DFT results

## monoclinic MgCd2ZnO4 in Cm, uniaxial [100] strain of -2.25%
GGA-PBEsol results
calculated E_gap: 0.40 eV

## monoclinic GeSiN2O in Cm
HSE06@PBE results
calculated E_gap: 4.93 eV

## half-Heusler titanium cobalt antimonide, -1.2% isotropic strain within the (111) plane
GW (G₀W₀@PBE) results
calculated E_gap: 1.38 eV

## trigonal ordered Ga0.25Al0.75N in P3m1
LAK results
calculated E_gap: 4.13 eV
measured: Ga0.25Al0.75N (alloy, wurtzite, P63mc): band gap 5.25 eV (film, 300 K, deep-UV photoluminescence)

## monoclinic Hf3C2N in C2/m, +0.75% isotropic strain within the (010) plane
vdW-DF-C09 results
calculated E_gap: 0.00 eV

## CsCl-type cesium iodide, pressure: 3 GPa
LDA results
calculated E_gap: 4.49 eV
measured: CsI (Pm-3m) at ambient pressure: band gap 6.2 eV

## tetragonal Hg2GeSe4 in I-4, +1% isotropic strain within the (100) plane
GGA-PBEsol results
calculated E_gap: 0.31 eV
measured: unstrained Hg2GeSe4 (I-4): band gap 1.17 eV (powder, UV-vis diffuse reflectance)

## monoclinic PdPt3Ni4Si8 in Pm
GGA-PBEsol results
calculated E_gap: 0.00 eV

## trigonal PtCu in P3m1, +2.25% (0001) biaxial strain, out-of-plane dimension fixed
LDA results
calculated E_gap: 0.00 eV

## MnPSe3 (manganese phosphorus triselenide), freestanding sheet
LDA (VWN) results
calculated E_gap: 0.00 eV

## Ga2B3N3As2 in Cm, at 6 GPa
GGA-PBE results
calculated E_gap: 0.45 eV

## Sc6AlN7 in C2/m
HSE06+D3(BJ)-ATM results
calculated E_gap: 1.20 eV

## tetragonal ZnTa2O6 (zinc tantalate) in P42/mnm
GLLB-SC results
calculated E_gap: 5.21 eV
measured: ZnTa2O6 (Pbcn): band gap 4.36 eV

## LiGaSSe, freestanding sheet
GGA-PBEsol results
calculated E_gap: 0.00 eV

## CuInO2 in Pna21
HSE03 results
calculated E_gap: 1.35 eV

## K2TaNbO6 in R3m
HSE06@PBE results
calculated E_gap: 3.85 eV
measured: KTa0.5Nb0.5O3 (alloy): band gap 3.6 eV

## tetragonal LiBiO2 in P4mm
HSE06 results
calculated E_gap: 2.21 eV

## AuInBr4 in P3m1
HSEsol results
calculated E_gap: 0.00 eV

## B19 WIr
LAK results
calculated E_gap: 0.00 eV

## trigonal W2Mo2Se7Te in P3m1, +3% isotropic strain within the (0001) plane
LDA results
calculated E_gap: 0.38 eV

## Cs6OBr4 in R-3c, -0.8% biaxial strain in the (0001) plane
HSE06+D3(BJ) results
calculated E_gap: 2.93 eV

## tetragonal HfZrSi2O8 in I-4
PBEsol+U results
calculated E_gap: 4.13 eV

## trigonal In4TeSeS2 in P3m1
PBE0 results
calculated E_gap: 1.66 eV

## trigonal ordered In0.5Al0.5N in P3m1
HSE06+D3(BJ) results
calculated E_gap: 1.73 eV
measured: In0.5Al0.5N (alloy, wurtzite, P63mc): optical gap 2.56 eV (film, sputtered on sapphire, degenerate n-type 10^20-10^21 cm-3, Burstein-Moss shifted)

## Si2CGe in P3m1, -3.6% uniaxial strain along [0001], other dimensions held
LDA (VWN) results
calculated E_gap: 0.00 eV

## trigonal PbSi7C8 in P3m1, uniaxial [0001] strain of +0.75%
r²SCAN results
calculated E_gap: 0.31 eV

## CuH in P63mc, -2% biaxial strain in the (10-10) plane
GGA-PBEsol results
calculated E_gap: 0.49 eV

## MgZnO2 in Pmc21
GGA-PBE results
calculated E_gap: 2.03 eV
measured: Mg0.5Zn0.5O (alloy): band gap 4.5 eV (film)

## MgZn5O6 in Cm, +0.8% biaxial strain in the (001) plane
GGA-PBE results
calculated E_gap: 1.06 eV

## monoclinic Ag7CuNi4Sn4 in Pm, -1% isotropic strain within the (010) plane
LDA results
calculated E_gap: 0.00 eV

## In2Ga3B3N8 in Pm
PBE0@PBE results
calculated E_gap: 2.22 eV

## InAlS3 in Cm
revPBE+D3(BJ) results
calculated E_gap: 1.20 eV